With HSE06+D3, we obtain for HgNO3 (space group P21) a volume of 15.6 Å^3/atom. Experimentally, HgNO3 (P21) has a volume of 15.12 Å³/atom (diffraction).
Calculations on SrPrCuSe$_3$ (space group Pnma, #62) with r2SCAN+rVV10 yield a volume of 25.6 Å^3/atom.